DFT results

CoTe in I4/m
functional: SevenNet-l3i5 (machine-learned potential)
volume: 19.2 Å³/atom

C5H7N11O6 in P-1, under 3 GPa pressure
functional: HSE06+D3(BJ)
remark: doubtful: the cell isn't fully relaxed
volume: 8.8 Å³/atom
experiment: C5H7N11O6 (P-1) at ambient pressure: volume 9.97 Å³/atom (150 K, diffraction)

Ni2 Ti1 Zn1 in P4/mmm
functional: DFT-PBEsol
volume: 12.3 Å³/atom

NpN in Fm-3m
functional: DFT-PBEsol
volume: 13.8 Å³/atom

Co4 Cu1 Pd1 in P-6, uniaxial strain ε = +1.6% along [11-20]
functional: SevenNet-l3i5 (machine-learned potential)
volume: 11.9 Å³/atom

AuSb3O6 in P2/m, at 5 GPa
functional: DFT-PBEsol
volume: 13.9 Å³/atom

La12CoAuIn4 in P-62m
functional: r2SCAN+rVV10
volume: 30.8 Å³/atom

orthorhombic zinc germanium dinitride, uniaxial strain ε = +1.5% along [100]
functional: DFT-r2SCAN
volume: 11.5 Å³/atom
experiment: unstrained ZnGeN2 (Pna21): volume 11.40 Å³/atom (diffraction)

Cd1 Ge2 S2 Te1 in P-3m1
functional: DFT-PBEsol
volume: 21.5 Å³/atom

Ge1 Mg2 Se4 in Fd-3m, (001) biaxial strain, ε = -0.75%
functional: DFT-HSE06
volume: 22.7 Å³/atom

Ge7 S5 Se2 in R-3m
functional: PET-OMat-S (machine-learned potential)
volume: 20.8 Å³/atom

Al7 N3 P2 Sb2 in Cm
functional: DFT-PBEsol
volume: 16.9 Å³/atom

Ge1 La1 Ru1 Si1 in P2_1/m
functional: DFT-HSE06
volume: 19.5 Å³/atom

C1 Cs1 F1 O3 Sr1 in P-6m2, (11-20) biaxial strain, ε = -2%
functional: DFT-r2SCAN
volume: 17.2 Å³/atom

O4 Pt1 Zr1 in I4_1md
functional: DFT-HSE06
volume: 11.8 Å³/atom

Hf3 O8 W1 in P-4m2
functional: DFT-PBEsol
volume: 10.6 Å³/atom